Computed values

HSE06+D3 gives C14H10Br2 (P2_1/c) (at 1 gigapascals) a cell volume per atom of 10.7 Å^3/atom. In experiments on C14H10Br2 (P21/c) at ambient pressure, the volume is 11.83 Å³/atom (293 K, diffraction).
PET-OMAD-S (machine-learned potential) gives NaS8 (Cm) (at 1.5 gigapascals) (remark: doubtful: it relaxed to a cell whose proportions differ from the given one's by over 8%) a cell volume per atom of 22.4 Å^3/atom.
MACE-MPA-0 (machine-learned potential) predicts that U3Si (I4/mcm) has a cell volume per atom of 18.9 Å^3/atom. As measured, it has a volume of 19.77 Å³/atom (diffraction).
r²SCAN+rVV10 predicts that Ca4Ni4Al (C2/m) has a cell volume per atom of 20.1 Å^3/atom.
r²SCAN predicts that Co3Pd2 (R-3m) (ferromagnetic (11-20) sheets with alternating magnetization) has a cell volume per atom of 13.1 Å^3/atom.
SevenNet-l3i5 (machine-learned potential) gives Au2Ag3 (R-3m) a cell volume per atom of 18.0 Å^3/atom.
r²SCAN predicts that Mn2Pt3Ni3 (Cm) (remark: not the ground state) has a cell volume per atom of 13.5 Å^3/atom.
GGA-PBEsol predicts that Cu2TiSe2Te (Imm2) has a cell volume per atom of 22.7 Å^3/atom.
r²SCAN+D3(BJ) predicts that C20H18F2N2O4 (P-1) (at 0.5 GPa) has a cell volume per atom of 8.4 Å^3/atom.
GGA-PBEsol predicts that rocksalt AgF (Fm-3m) has a cell volume per atom of 14.5 Å^3/atom. Experimentally, it has a volume of 14.89 Å³/atom (diffraction).
PET-OMAD-S (machine-learned potential) predicts that AlYMg2 (Fm-3m) has a cell volume per atom of 21.7 Å^3/atom.
GGA-PBEsol gives Sr4GeSeBr2 (P2/m) a cell volume per atom of 32.4 Å^3/atom.